Relaxed structures from a DFT study of interstitial Mn in Si3N4 (P31c)

They can include metastable forms and reference structures, such as a clean host or a free molecule. Learned potentials proposed many of the starting structures, and made any amorphous part.

A periodic cell (MnN48Si36, charge -1, atomic moments summing to 3.5 μB), relaxed in r2SCAN:
85
Lattice="3.8763 -6.7139 5.6197 -7.7525 0 5.6197 -3.8763 -6.7139 -5.6197" pbc="T T T"
N -3.888 -6.721 -3.976
N -2.757 -8.835 -2.592
N -6.338 -6.673 -2.601
N -2.646 -4.605 -2.592
N -5.065 -9.335 -1.265
N -8.768 -6.437 -1.256
N -1.025 -6.402 -1.254
N -5.568 -4.38 -1.284
N -1.178 -2.632 -1.283
N -1.699 -11.121 -1.248
N -3.886 -6.703 -1.161
Si -5.507 -6.109 -1.187
Si -2.562 -5.593 -1.168
Si -3.603 -8.409 -1.15
Si -1.361 -9.988 0.02
Si -6.179 -9.65 0.035
Si -7.94 -7.254 0.03
Si -0.218 -7.263 0.02
Si -5.229 -3.268 -0.001
Si -2.31 -2.892 0.002
N -2.634 -8.816 0.217
N -6.318 -6.69 0.202
N -2.673 -4.575 0.213
N -1.184 -10.821 1.545
N -5.438 -9.011 1.484
N -8.821 -6.963 1.517
N -1.032 -6.998 1.54
N -5.032 -4.08 1.535
N -1.702 -2.318 1.536
Si 0.296 -11.738 1.645
Si -10.315 -7.859 1.629
Si -2.566 -7.822 1.645
Si -5.516 -7.281 1.62
N -3.874 -6.697 1.642
Si -3.561 -5.006 1.641
Si -1.638 -0.581 1.643
Mn -7.739 -8.984 2.218
N -3.916 -11.169 2.53
N -7.757 -4.494 2.516
N 0.024 -4.465 2.526
Si -4.119 -12.859 2.819
Si -2.338 -10.529 2.811
Si -5.318 -10.13 2.832
Si -7.962 -6.201 2.832
Si -0.203 -6.153 2.81
Si -6.185 -3.834 2.813
Si 1.619 -3.785 2.831
Si -9.109 -3.459 2.81
Si -1.334 -3.438 2.818
N -6.473 -11.43 3.029
N -2.664 -8.836 3.029
N 1.43 -6.706 3.027
N -6.283 -6.634 3.02
N -2.616 -4.605 3.018
N -6.558 -2.143 3.021
N -1.012 -6.424 4.333
N -5.557 -4.381 4.347
N -5.035 -9.34 4.373
Si -2.541 -5.614 4.429
Si -7.465 -1.714 4.437
Si -6.428 -12.354 4.475
Si -3.568 -8.42 4.452
N -3.867 -6.718 4.453
Si -5.485 -6.113 4.463
Si 2.242 -6.138 4.452
N -0.001 -8.953 5.307
N -7.757 -8.955 5.4
N -3.878 -2.247 5.378
Si -6.183 -9.614 5.64
Si -0.221 -7.268 5.623
Si -5.264 -3.265 5.649
N -6.555 -11.306 5.841
N -2.627 -8.825 5.834
N -6.322 -6.742 5.832
N 1.419 -6.743 5.835
N -2.629 -4.625 5.817
N -6.555 -2.127 5.824
N -5.102 -4.216 7.104
N -5.551 -9.036 7.162
N -1.021 -7.032 7.158
Si -3.547 -4.994 7.243
Si -2.561 -7.835 7.261
Si -5.492 -7.294 7.26
N -3.869 -6.718 7.257
N -3.889 -6.733 10.084

A periodic cell (MnN48Si36, charge -3), relaxed in r2SCAN with forces of up to 0.28 eV/Å left:
85
Lattice="3.8763 -6.7139 5.6197 -7.7525 0 5.6197 -3.8763 -6.7139 -5.6197" pbc="T T T"
N -3.976 -6.792 -3.913
N -2.682 -8.795 -2.69
N -2.524 -4.734 -2.73
N -6.345 -6.709 -2.556
N -2.213 -10.969 -1.3
N -4.993 -9.348 -1.301
N -0.954 -6.465 -1.254
N -1.118 -2.753 -1.296
Si -3.479 -8.448 -1.19
N -3.835 -6.735 -1.165
N -8.71 -6.35 -1.188
Si -5.458 -6.148 -1.174
Si -2.499 -5.641 -1.235
N -5.567 -4.409 -1.222
N -0.331 -11.62 -0.272
Si -1.241 -10.124 -0.039
Si -6.11 -9.607 0.002
Si -0.133 -7.362 0.032
Si -7.893 -7.292 -0.017
Si -5.201 -3.257 0.002
Si -2.288 -2.915 -0.048
N -2.515 -8.787 0.186
N -6.25 -6.773 0.231
N -2.666 -4.603 0.151
Mn -9.265 -5.114 0.872
Si 0.22 -11.807 1.38
N -5.521 -9.046 1.548
N -8.693 -7.064 1.549
N -4.979 -4.102 1.518
N -1.768 -2.332 1.513
Si -2.474 -7.855 1.621
Si -10.342 -7.762 1.556
N -0.953 -7.039 1.553
N -3.812 -6.728 1.647
Si -3.517 -5.034 1.606
N -1.134 -10.688 1.686
Si -5.429 -7.321 1.654
Si -1.69 -0.604 1.65
N -0.064 -4.454 2.291
N -7.681 -4.53 2.47
N -3.852 -11.155 2.561
Si 1.478 -3.773 2.742
Si -9.093 -3.468 2.709
Si -0.16 -6.118 2.795
Si -6.117 -3.846 2.79
Si -1.357 -3.435 2.769
Si -4.097 -12.831 2.872
Si -2.277 -10.493 2.868
Si -5.218 -10.147 2.89
Si -7.896 -6.22 2.86
N -2.628 -8.804 3.049
N -6.249 -6.709 3.041
N -2.631 -4.591 3.017
N -6.478 -2.184 2.99
N -6.474 -11.317 3.076
N 1.472 -6.578 3.058
N -4.992 -9.216 4.333
N -0.99 -6.362 4.336
N -5.527 -4.401 4.338
Si -3.525 -8.368 4.447
Si -7.435 -1.775 4.392
N -3.824 -6.672 4.463
Si -5.459 -6.138 4.484
Si -2.518 -5.562 4.453
Si 2.343 -5.934 4.554
Si -6.609 -12.288 4.67
N 0.017 -8.938 5.28
N -3.816 -2.258 5.296
N -7.608 -9.026 5.367
Si -0.186 -7.231 5.62
Si -5.189 -3.267 5.621
Si -5.966 -9.741 5.752
N -2.589 -8.794 5.837
N -2.619 -4.562 5.849
N -6.466 -2.113 5.791
N -6.285 -6.696 5.865
N 1.42 -6.711 5.854
N -5.45 -8.884 7.234
N -0.996 -7 7.18
N -3.814 -6.658 7.225
N -5.01 -4.07 7.158
Si -2.535 -7.811 7.275
Si -5.453 -7.191 7.326
Si -3.51 -4.972 7.304
N -3.881 -6.883 9.896

A periodic cell (MnN48Si36, charge -3, atomic moments summing to 2 μB), relaxed in r2SCAN with forces of up to 0.13 eV/Å left:
85
Lattice="3.8763 -6.7139 5.6197 -7.7525 0 5.6197 -3.8763 -6.7139 -5.6197" pbc="T T T"
N -3.88 -6.741 -3.935
N -2.673 -8.813 -2.675
N -6.292 -6.691 -2.581
N -2.663 -4.616 -2.527
N -2.164 -10.987 -1.3
N -4.983 -9.355 -1.287
N -8.682 -6.427 -1.254
N -1.111 -2.735 -1.256
Si -3.476 -8.447 -1.174
N -0.981 -6.441 -1.25
Si -5.458 -6.148 -1.168
Si -2.533 -5.607 -1.158
N -5.578 -4.41 -1.208
N -3.839 -6.739 -1.137
N -0.28 -11.621 -0.226
Si -1.227 -10.138 -0.02
Si -6.108 -9.623 0.005
Si -7.899 -7.328 -0.044
Si -0.157 -7.347 0.027
Si -5.202 -3.264 0.014
Si -2.277 -2.917 -0.003
N -2.519 -8.8 0.196
N -6.264 -6.789 0.224
N -2.646 -4.602 0.249
Mn -9.074 -5.045 0.48
Si 0.368 -11.718 1.448
N -5.521 -9.05 1.545
N -8.721 -7.03 1.516
N -5.013 -4.12 1.531
N -1.72 -2.305 1.533
Si -2.482 -7.862 1.628
Si -10.321 -7.796 1.575
N -0.961 -7.04 1.556
Si -1.609 -0.568 1.641
N -1.104 -10.67 1.697
Si -5.446 -7.324 1.654
N -3.826 -6.733 1.666
Si -3.537 -5.035 1.655
N -0.067 -4.462 2.314
N -7.764 -4.519 2.442
N -3.843 -11.164 2.56
Si 1.48 -3.795 2.746
Si -4.061 -12.856 2.845
Si -7.942 -6.209 2.848
Si -0.158 -6.13 2.801
Si -6.173 -3.858 2.782
Si -9.166 -3.471 2.793
Si -1.354 -3.432 2.784
Si -2.261 -10.496 2.868
Si -5.217 -10.158 2.874
N -6.496 -11.31 3.011
N -6.287 -6.699 3.029
N -2.64 -4.577 3.047
N -6.495 -2.191 2.986
N -2.627 -8.808 3.055
N 1.474 -6.584 3.062
N -4.998 -9.208 4.318
N -0.986 -6.377 4.34
N -5.574 -4.413 4.331
Si -3.525 -8.367 4.446
Si -7.428 -1.76 4.394
N -3.837 -6.672 4.459
Si -5.48 -6.148 4.476
Si -2.516 -5.574 4.456
Si -6.632 -12.246 4.557
Si 2.37 -5.93 4.571
N -7.631 -9.007 5.341
N 0.028 -8.951 5.312
N -3.82 -2.292 5.301
Si -0.164 -7.24 5.622
Si -5.208 -3.285 5.608
Si -6.012 -9.699 5.716
N -2.593 -8.802 5.837
N -2.617 -4.577 5.842
N -6.463 -2.114 5.792
N -6.292 -6.718 5.863
N 1.449 -6.716 5.855
N -5.032 -4.091 7.14
N -0.984 -7.01 7.167
N -3.826 -6.681 7.208
N -5.5 -8.923 7.251
Si -2.529 -7.817 7.271
Si -5.466 -7.222 7.332
Si -3.533 -4.992 7.262
N -3.877 -6.87 9.864

A periodic cell (MnN48Si36, charge -2, atomic moments summing to 3 μB), relaxed in r2SCAN with forces of up to 0.27 eV/Å left:
85
Lattice="3.8763 -6.7139 5.6197 -7.7525 0 5.6197 -3.8763 -6.7139 -5.6197" pbc="T T T"
N -3.871 -6.747 -3.932
N -2.665 -8.828 -2.656
N -6.308 -6.701 -2.568
N -2.649 -4.628 -2.568
N -2.12 -11.007 -1.298
N -4.981 -9.36 -1.286
N -0.988 -6.43 -1.255
N -1.114 -2.726 -1.254
Si -3.481 -8.45 -1.165
N -8.717 -6.407 -1.235
Si -5.461 -6.146 -1.165
Si -2.543 -5.608 -1.166
N -5.577 -4.41 -1.209
N -3.844 -6.741 -1.141
N -0.22 -11.611 -0.205
Si -1.235 -10.132 -0.015
Si -6.111 -9.628 -0.003
Si -7.905 -7.345 -0.044
Si -0.168 -7.321 0.032
Si -5.197 -3.263 0.015
Si -2.279 -2.909 0.007
N -2.522 -8.808 0.202
N -6.283 -6.78 0.222
N -2.652 -4.596 0.233
Mn -8.951 -5.003 0.48
Si 0.322 -11.72 1.488
N -5.526 -9.04 1.531
N -8.749 -7.007 1.497
N -5.016 -4.122 1.529
N -1.704 -2.309 1.539
Si -2.49 -7.86 1.631
Si -10.328 -7.825 1.596
Si -5.45 -7.316 1.647
N -0.966 -7.042 1.561
Si -3.537 -5.032 1.649
N -1.121 -10.669 1.696
N -3.83 -6.73 1.66
Si -1.611 -0.572 1.651
N -0.053 -4.474 2.328
N -7.774 -4.518 2.415
N -3.847 -11.167 2.562
Si -4.069 -12.855 2.841
Si -5.207 -10.141 2.849
Si -0.15 -6.143 2.811
Si -6.171 -3.859 2.779
Si 1.493 -3.809 2.75
Si -9.161 -3.455 2.809
Si -1.346 -3.444 2.788
Si -2.273 -10.494 2.878
Si -7.944 -6.216 2.85
N -6.481 -11.3 3.007
N -6.294 -6.701 3.025
N -2.638 -4.581 3.041
N -6.497 -2.193 2.988
N -2.638 -8.81 3.057
N 1.488 -6.605 3.073
N -5.004 -9.213 4.313
N -0.984 -6.379 4.346
N -5.588 -4.417 4.329
Si -7.418 -1.767 4.399
Si -6.613 -12.232 4.515
Si -3.526 -8.365 4.451
N -3.842 -6.673 4.457
Si -5.484 -6.149 4.474
Si -2.516 -5.578 4.452
Si 2.391 -5.942 4.582
N -7.665 -8.986 5.32
N 0.029 -8.944 5.317
N -3.828 -2.299 5.292
Si -0.159 -7.235 5.626
Si -5.213 -3.297 5.609
Si -6.068 -9.631 5.679
N -2.598 -8.811 5.839
N -2.619 -4.581 5.84
N -6.468 -2.124 5.802
N -6.296 -6.714 5.863
N 1.459 -6.714 5.863
N -5.024 -4.098 7.143
N -5.497 -8.944 7.228
N -0.989 -7.013 7.173
N -3.826 -6.689 7.213
Si -2.531 -7.824 7.269
Si -5.467 -7.227 7.324
Si -3.531 -4.999 7.258
N -3.846 -6.866 9.881

A periodic cell (MnN48Si36, charge -2, atomic moments summing to 1.1 μB), relaxed in r2SCAN with forces of up to 0.13 eV/Å left:
85
Lattice="3.8763 -6.7139 5.6197 -7.7525 0 5.6197 -3.8763 -6.7139 -5.6197" pbc="T T T"
N -3.879 -6.75 -3.924
N -2.659 -8.824 -2.663
N -6.315 -6.694 -2.566
N -2.662 -4.609 -2.556
N -2.086 -11.008 -1.305
N -4.978 -9.358 -1.285
N -0.988 -6.435 -1.257
Si -3.476 -8.447 -1.169
N -8.714 -6.381 -1.213
Si -5.465 -6.143 -1.162
Si -2.541 -5.606 -1.166
N -5.577 -4.406 -1.211
N -1.115 -2.722 -1.25
N -3.845 -6.737 -1.143
N -0.21 -11.614 -0.188
Si -1.211 -10.132 -0.013
Si -6.109 -9.626 -0.002
Si -7.903 -7.348 -0.043
Si -0.161 -7.339 0.027
Si -5.201 -3.259 0.013
Si -2.281 -2.909 0.01
N -2.512 -8.807 0.194
N -6.281 -6.782 0.224
N -2.652 -4.596 0.235
Mn -8.973 -5.094 0.464
Si 0.325 -11.732 1.502
N -5.53 -9.043 1.537
N -8.742 -7.006 1.496
N -5.019 -4.124 1.525
N -1.71 -2.308 1.541
Si -2.484 -7.86 1.624
Si -10.329 -7.82 1.588
Si -5.451 -7.318 1.65
N -0.961 -7.04 1.555
Si -3.539 -5.034 1.65
N -1.12 -10.679 1.698
N -3.83 -6.733 1.658
Si -1.619 -0.574 1.657
N -0.053 -4.47 2.336
N -7.801 -4.515 2.401
N -3.849 -11.156 2.56
Si 1.497 -3.808 2.748
Si -7.951 -6.21 2.846
Si -0.152 -6.142 2.809
Si -6.185 -3.86 2.765
Si -9.166 -3.445 2.818
Si -1.347 -3.44 2.789
Si -4.076 -12.838 2.85
Si -2.272 -10.488 2.876
Si -5.216 -10.144 2.859
N -6.494 -11.303 3.011
N -6.299 -6.695 3.023
N -2.638 -4.579 3.041
N -6.507 -2.194 2.984
N -2.627 -8.803 3.054
N 1.481 -6.608 3.071
N -4.993 -9.202 4.308
N -0.985 -6.378 4.346
N -5.605 -4.416 4.321
Si -3.519 -8.356 4.444
Si -7.421 -1.759 4.397
Si -6.617 -12.236 4.528
N -3.842 -6.666 4.456
Si -5.487 -6.148 4.472
Si -2.516 -5.574 4.453
Si 2.387 -5.948 4.58
N -7.626 -9.004 5.334
N 0.029 -8.942 5.322
N -3.827 -2.299 5.282
Si -0.164 -7.232 5.631
Si -5.217 -3.296 5.599
Si -6.012 -9.68 5.679
N -2.595 -8.8 5.836
N -2.617 -4.579 5.842
N -6.466 -2.118 5.796
N -6.293 -6.723 5.86
N 1.457 -6.712 5.866
N -5.029 -4.095 7.132
N -5.505 -8.947 7.23
N -0.989 -7.006 7.182
N -3.831 -6.688 7.214
Si -2.532 -7.818 7.27
Si -5.471 -7.232 7.326
Si -3.536 -4.997 7.256
N -3.854 -6.86 9.878

A periodic cell (MnN96Si72, charge -2, atomic moments summing to 3 μB), relaxed in r2SCAN:
169
Lattice="0 13.4278 0 11.6288 6.7139 0 -3.8763 6.7139 -11.2395" pbc="T T T"
Si -2.32 10.547 -11.236
Si 3.661 12.888 -11.229
Si -0.235 19.602 -11.233
Si 7.524 19.602 -11.231
Si 2.515 23.599 -11.212
Si 5.447 23.976 -11.222
N 5.118 18.055 -11.05
N -2.691 8.865 -11.036
N 1.237 11.336 -11.009
N -2.459 13.416 -11.02
N 5.305 13.402 -11.013
N 1.205 15.58 -11.027
N -2.629 18.046 -11.035
N 1.405 20.129 -11.022
N 5.085 22.287 -11.003
N 2.717 9.359 -9.679
N -1.696 11.12 -9.713
N 2.859 13.127 -9.701
N 7.752 13.436 -9.654
N -1.169 16.024 -9.744
N 6.559 16.06 -9.72
N 2.153 17.857 -9.714
N -1.028 19.847 -9.692
N 6.714 19.845 -9.71
N 6.06 24.547 -9.686
Si 1.335 12.322 -9.587
Si -1.627 12.848 -9.596
N 0.004 13.431 -9.588
Si 0.313 15.133 -9.604
Si 8.04 15.14 -9.608
Si -2.567 19.029 -9.593
Si 5.167 19.051 -9.628
Si 2.232 19.585 -9.603
N 3.855 20.17 -9.615
Si 4.182 21.859 -9.589
Si 6.118 12.87 -9.547
N 3.79 15.674 -8.922
N 7.747 22.356 -8.763
N -0.009 8.978 -8.713
Si -2.304 16.285 -8.459
Si 5.33 16.345 -8.496
Si 2.504 16.713 -8.458
Si -0.235 7.289 -8.402
Si 1.568 9.62 -8.41
Si -1.379 10.004 -8.409
Si 3.698 14.007 -8.439
Si 7.526 20.678 -8.42
Si 6.4 23.395 -8.43
N -2.641 17.956 -8.251
N 5.021 18.04 -8.281
N -2.647 8.839 -8.246
N 1.25 11.313 -8.202
N -2.451 13.452 -8.216
N 5.324 13.505 -8.183
N 1.21 15.573 -8.207
N 1.426 20.191 -8.218
N 5.123 22.237 -8.204
N 7.761 13.29 -6.984
N -0.976 7.022 -6.86
N 2.186 9.031 -6.881
N 6.615 10.731 -6.888
N -1.147 10.922 -6.943
N 2.866 13.768 -6.909
N -1.686 15.731 -6.915
N 5.61 15.844 -6.933
N 2.734 17.511 -6.909
N 6.735 20.429 -6.886
Si 2.264 7.289 -6.794
Si 8.076 11.676 -6.835
Si 0.333 11.765 -6.804
N 0.019 13.46 -6.781
Si -1.627 13.999 -6.786
Si 1.336 14.572 -6.794
Si 4.234 18.413 -6.781
N 3.883 20.13 -6.785
Si 5.201 21.245 -6.778
Si 6.24 14.197 -6.666
Si 8.855 14.643 -6.725
N 3.886 11.208 -5.938
N 0.029 17.852 -5.933
N 7.811 17.868 -5.92
N 7.497 15.243 -5.815
Si -0.178 6.093 -5.664
Si 2.538 10.177 -5.625
Si 5.455 10.538 -5.625
Si 3.698 12.915 -5.635
Si 6.485 16.72 -5.638
Si -1.349 16.847 -5.633
Si 1.617 17.234 -5.621
Si 9.405 17.209 -5.583
Si 7.548 19.536 -5.611
N 1.445 6.667 -5.407
N 5.071 8.849 -5.402
N 1.249 11.326 -5.407
N 9.016 11.295 -5.425
N 5.319 13.425 -5.38
N 1.246 15.561 -5.391
N 5.19 18.05 -5.416
N 9.176 20.153 -5.394
Mn -1.218 8.43 -5.154
N -1.151 2.617 -4.093
N -1.02 6.426 -4.117
N 2.709 9.339 -4.093
N 6.048 11.11 -4.086
N 2.86 13.135 -4.095
Si 8.055 15.147 -4.132
N 2.199 17.828 -4.081
N 6.742 19.835 -4.076
Si 2.267 6.131 -3.977
N 3.886 6.717 -3.965
Si 4.187 8.414 -3.979
Si 1.324 12.326 -3.988
Si 9.042 12.305 -4.009
Si 6.125 12.855 -3.969
N 0.02 13.461 -3.978
Si 0.336 15.148 -3.978
N 9.985 17.918 -4.045
Si 5.215 19.002 -3.992
Si 10.011 19.622 -3.97
N 7.747 13.391 -3.916
N 6.602 16.188 -3.924
N -0.048 8.949 -3.194
N 7.749 8.963 -3.122
N 3.881 15.682 -3.075
Si -0.224 7.246 -2.784
Si 7.533 7.273 -2.809
Si 1.548 9.619 -2.838
Si 9.328 9.606 -2.815
Si 6.395 9.994 -2.816
Si 3.663 13.989 -2.807
Si 2.537 16.714 -2.791
Si 10.195 16.728 -2.811
Si 5.449 16.369 -2.745
N 1.421 6.741 -2.596
N 5.116 8.834 -2.592
N 1.199 11.3 -2.606
N 8.982 11.294 -2.607
N 5.289 13.442 -2.573
N 1.247 15.566 -2.586
N 8.947 15.565 -2.565
N 5.041 18.049 -2.563
N 9.179 20.206 -2.583
N 2.699 4.124 -1.265
N 6.727 7.032 -1.271
N 2.139 9.042 -1.297
N 9.94 9.042 -1.278
N 6.59 10.819 -1.287
N 2.834 13.737 -1.278
N 10.593 13.75 -1.27
N 10.471 17.513 -1.264
Si 2.234 7.31 -1.164
Si 9.996 7.307 -1.151
Si 5.197 7.847 -1.166
Si 0.303 11.736 -1.176
Si 8.064 11.746 -1.195
N -0.005 13.437 -1.187
N 7.741 13.44 -1.151
Si 6.111 14.024 -1.164
Si 1.308 14.56 -1.172
Si 9.041 14.58 -1.175
N 6.019 15.753 -1.21
Si 4.171 5.043 -1.147
N 3.862 6.746 -1.146
N -0.01 4.493 -0.317
N 3.865 11.198 -0.324
N 7.748 17.912 -0.299
Si 2.512 10.166 -0.016
Si 10.267 10.171 -0.003
Si 5.442 10.556 -0.008

A periodic cell (MnN48Si36, charge -4, atomic moments summing to 1.1 μB), relaxed in r2SCAN with forces of up to 0.29 eV/Å left:
85
Lattice="3.8763 -6.7139 5.6197 -7.7525 0 5.6197 -3.8763 -6.7139 -5.6197" pbc="T T T"
N -3.936 -6.772 -3.916
N -2.677 -8.799 -2.695
N -6.304 -6.691 -2.589
N -2.659 -4.659 -2.529
N -2.178 -10.971 -1.309
N -4.984 -9.354 -1.3
N -8.682 -6.469 -1.283
N -1.122 -2.761 -1.309
Si -3.471 -8.45 -1.187
N -0.97 -6.476 -1.248
Si -5.457 -6.153 -1.178
Si -2.517 -5.634 -1.158
N -5.582 -4.416 -1.208
N -3.839 -6.75 -1.132
N -0.32 -11.633 -0.223
Si -7.897 -7.305 -0.053
Si -2.278 -2.931 -0.05
Si -1.219 -10.135 -0.018
Si -6.103 -9.612 0.004
Si -0.13 -7.372 0.029
Si -5.209 -3.264 0.008
N -2.517 -8.798 0.19
N -6.251 -6.795 0.219
N -2.641 -4.614 0.239
Mn -9.216 -5.052 0.786
Si 0.31 -11.753 1.444
N -5.51 -9.051 1.543
Si -10.33 -7.762 1.548
N -8.699 -7.056 1.521
N -5.003 -4.111 1.527
N -1.755 -2.321 1.51
Si -2.476 -7.861 1.623
N -0.955 -7.04 1.551
Si -3.533 -5.031 1.649
Si -1.648 -0.587 1.631
N -1.12 -10.668 1.706
Si -5.436 -7.326 1.652
N -3.817 -6.73 1.67
N -0.067 -4.451 2.293
N -7.729 -4.545 2.462
N -3.854 -11.164 2.568
Si 1.48 -3.777 2.733
Si -9.185 -3.506 2.672
Si -4.074 -12.862 2.846
Si -0.155 -6.119 2.79
Si -6.168 -3.855 2.78
Si -1.359 -3.429 2.769
Si -2.277 -10.498 2.876
Si -5.218 -10.149 2.895
Si -7.922 -6.227 2.855
N -6.269 -6.708 3.032
N -2.639 -4.574 3.047
N -6.487 -2.187 2.976
N -6.495 -11.294 3.066
N -2.625 -8.804 3.054
N 1.475 -6.562 3.057
N -5.009 -9.169 4.304
N -0.985 -6.368 4.327
N -5.549 -4.402 4.325
Si -3.531 -8.358 4.442
Si -7.45 -1.772 4.373
N -3.828 -6.659 4.466
Si -5.471 -6.139 4.475
Si -2.511 -5.563 4.464
Si 2.367 -5.924 4.56
Si -6.604 -12.247 4.661
N 0.02 -8.956 5.285
N -3.811 -2.282 5.305
N -7.602 -9.032 5.37
Si -0.172 -7.247 5.604
Si -5.202 -3.27 5.605
Si -5.936 -9.759 5.758
N -2.588 -8.79 5.828
N 1.433 -6.716 5.836
N -6.471 -2.111 5.779
N -6.293 -6.679 5.863
N -2.599 -4.566 5.857
N -0.986 -7.008 7.147
N -5.021 -4.077 7.139
N -5.455 -8.86 7.236
N -3.81 -6.65 7.213
Si -2.533 -7.809 7.268
Si -5.454 -7.179 7.323
Si -3.513 -4.967 7.296
N -3.875 -6.866 9.872

A periodic cell (MnN96Si72, charge -3, atomic moments summing to 2 μB), relaxed in r2SCAN:
169
Lattice="0 13.4278 0 11.6288 6.7139 0 -3.8763 6.7139 -11.2395" pbc="T T T"
Si -2.323 10.545 -11.232
Si 3.658 12.887 -11.232
Si -0.239 19.605 -11.236
Si 7.522 19.604 -11.235
Si 2.512 23.597 -11.211
Si 5.448 23.971 -11.225
N 5.115 18.059 -11.057
N -2.7 8.865 -11.04
N 1.234 11.336 -11.009
N -2.459 13.414 -11.02
N 5.3 13.403 -11.016
N 1.2 15.581 -11.029
N -2.632 18.049 -11.037
N 1.403 20.129 -11.029
N 5.09 22.285 -10.984
N 2.713 9.36 -9.676
N -1.704 11.114 -9.707
N 2.85 13.13 -9.708
N 7.745 13.434 -9.668
N -1.174 16.026 -9.745
N 6.549 16.059 -9.724
N 2.147 17.86 -9.718
N -1.028 19.846 -9.696
N 6.715 19.842 -9.71
N 6.054 24.546 -9.683
Si 1.329 12.32 -9.587
Si -1.632 12.841 -9.593
N -0.001 13.431 -9.589
Si 0.306 15.133 -9.606
Si 8.034 15.139 -9.605
Si -2.569 19.033 -9.594
Si 5.166 19.053 -9.634
Si 2.233 19.589 -9.611
N 3.856 20.172 -9.62
Si 4.178 21.86 -9.582
Si 6.113 12.869 -9.548
N 3.776 15.678 -8.94
N 7.743 22.353 -8.762
N -0.015 8.981 -8.724
Si -2.309 16.285 -8.459
Si 5.317 16.346 -8.499
Si 2.497 16.716 -8.461
Si -0.232 7.291 -8.402
Si 1.557 9.619 -8.41
Si -1.397 9.991 -8.391
Si 3.686 14.012 -8.447
Si 7.524 20.674 -8.417
Si 6.396 23.392 -8.43
N -2.65 17.954 -8.256
N 5.012 18.043 -8.289
N -2.661 8.824 -8.245
N 1.252 11.316 -8.201
N -2.452 13.456 -8.217
N 5.308 13.508 -8.194
N 1.203 15.577 -8.21
N 1.437 20.2 -8.231
N 5.121 22.233 -8.197
N 7.725 13.277 -7.008
N -0.949 7.015 -6.877
N 2.181 9.031 -6.882
N 6.61 10.719 -6.885
N -1.153 10.928 -6.947
N 2.857 13.769 -6.916
N -1.688 15.735 -6.916
N 5.557 15.853 -6.931
N 2.729 17.513 -6.913
N 6.736 20.418 -6.884
Si 2.26 7.288 -6.797
Si 8.065 11.678 -6.838
Si 0.322 11.763 -6.806
N 0.015 13.463 -6.783
Si -1.631 14 -6.783
Si 1.329 14.575 -6.795
Si 4.233 18.411 -6.784
N 3.882 20.129 -6.787
Si 5.203 21.237 -6.772
Si 6.218 14.202 -6.672
Si 8.831 14.623 -6.69
N 3.875 11.203 -5.941
N 7.834 17.848 -5.909
N 0.028 17.858 -5.93
N 7.436 15.229 -5.835
Si -0.184 6.109 -5.666
Si 2.525 10.175 -5.624
Si 5.446 10.536 -5.626
Si 3.685 12.911 -5.638
Si 6.486 16.713 -5.642
Si -1.352 16.858 -5.636
Si 1.612 17.242 -5.622
Si 7.558 19.51 -5.612
Si 9.452 17.153 -5.549
N 1.452 6.66 -5.41
N 5.067 8.846 -5.4
N 1.245 11.333 -5.409
N 9.011 11.302 -5.431
N 5.301 13.419 -5.384
N 1.243 15.566 -5.394
N 5.192 18.058 -5.42
N 9.172 20.164 -5.391
Mn -1.361 8.38 -5.153
Si 8.091 15.145 -4.164
N -1.154 2.624 -4.096
N -1.005 6.408 -4.103
N 2.703 9.341 -4.09
N 6.034 11.11 -4.088
N 2.851 13.138 -4.097
N 2.2 17.829 -4.08
N 6.744 19.834 -4.077
Si 2.264 6.133 -3.977
N 3.886 6.718 -3.961
Si 4.179 8.415 -3.978
Si 1.314 12.328 -3.988
Si 9.042 12.328 -4.024
Si 6.118 12.859 -3.974
N 0.016 13.469 -3.98
Si 0.332 15.154 -3.981
N 9.978 17.938 -4.022
Si 5.217 19.004 -3.994
Si 10.005 19.626 -3.968
N 7.731 13.389 -3.907
N 6.615 16.198 -3.922
N -0.05 8.952 -3.171
N 7.743 8.969 -3.124
N 3.882 15.685 -3.076
Si -0.232 7.256 -2.79
Si 7.529 7.278 -2.813
Si 1.535 9.619 -2.835
Si 9.323 9.615 -2.82
Si 6.389 9.998 -2.819
Si 3.658 13.992 -2.811
Si 5.46 16.37 -2.753
Si 2.539 16.715 -2.792
Si 10.182 16.717 -2.822
N 1.42 6.746 -2.596
N 5.112 8.836 -2.591
N 1.202 11.305 -2.603
N 8.974 11.302 -2.618
N 5.28 13.44 -2.574
N 1.245 15.569 -2.589
N 5.036 18.05 -2.565
N 9.175 20.222 -2.582
N 8.925 15.585 -2.522
N 2.696 4.123 -1.262
N 6.723 7.034 -1.274
N 2.143 9.044 -1.295
N 9.935 9.048 -1.281
N 6.588 10.822 -1.289
N 2.83 13.74 -1.28
N 10.59 13.749 -1.267
N 10.47 17.514 -1.262
Si 2.231 7.312 -1.165
Si 9.992 7.312 -1.152
Si 5.193 7.848 -1.167
Si 0.295 11.736 -1.179
Si 8.063 11.752 -1.205
N -0.01 13.44 -1.192
Si 6.11 14.025 -1.17
Si 1.303 14.562 -1.174
Si 9.04 14.588 -1.166
N 6.01 15.754 -1.208
Si 4.169 5.042 -1.149
N 3.86 6.746 -1.144
N 7.738 13.443 -1.145
N -0.011 4.493 -0.317
N 3.862 11.199 -0.328
N 7.745 17.91 -0.296
Si 2.508 10.169 -0.018
Si 10.264 10.173 -0.004
Si 5.439 10.558 -0.012
